Calculated properties

## Ru4RhCoAl6 (P4mm), +2.25% biaxial strain parallel to (001)
DFT (PBEsol) results
volume: 13.3 Å³/atom

## GeSi3O8 (C2/m), (100) plane strained biaxially by +1%, remaining dimensions unchanged
DFT (PBE) results
mean distance to the nearest neighbour: 1.800 Å
shortest distance from O to its first shell of neighbours: 1.783 Å
longest distance from O to its first shell of neighbours: 1.940 Å

## HfGeSi2O8 (P2/m)
MACE-MPA-0+D3(BJ) (machine-learned potential) results
volume: 9.3 Å³/atom

## Pb2ZrSnO6 (Pmm2)
TPSS results
remark: doubtful: it includes the strain energy of another functional's geometry
formation energy: -2.01 eV/atom

## PdNi3Ge4 (Pm)
DFT (PBEsol) results
lattice constant a: 5.459 Å
lattice constant b: 3.446 Å
lattice constant c: 5.867 Å
density: 8.622 g/cm³
mean distance to the nearest neighbour: 2.363 Å
β of the conventional cell: 90.25 °

## CuGaOTe (P3m1)
PBE+U results
density of states within about 0.2 eV of the Fermi level: 0.444 states/eV per atom
mean Fermi velocity: 4.643 10⁵ m/s

## MnS (Cmc21), +0.5% uniaxial strain along [001]
SevenNet-0 (machine-learned potential) results
remark: doubtful
volume: 22.6 Å³/atom
experiment: unstrained MnS (F-43m): volume 21.95 Å³/atom (diffraction)

## Ga2AlAsSb2 (Imm2), under +3% shear between [001] and [100]
optB88-vdW results
energy relative to the unstrained cell: 2.996 meV/atom
shear stress: 1.135 GPa

## Hf3ZrCN3 (Pm), +2.4% axial strain in the [100] direction
PET-OMAD-S (machine-learned potential) results
volume: 11.9 Å³/atom

## MoWO5 (I4mm), in the SnWO5 lattice
DFT (PBE) results
mean distance to the nearest neighbour: 1.908 Å
mean distance from the Mo site to its 5 nearest neighbours: 1.944 Å

## YCu (Pm-3m)
r2SCAN meta-GGA results
computed band gap: 0.00 eV
experiment: band gap 0 eV (B2 (CsCl type), a metal, no gap)

## HfZrGe2O8 (I-4), +2% biaxial strain parallel to (001)
DFT (PBE) results
electron effective mass: 0.83 m_e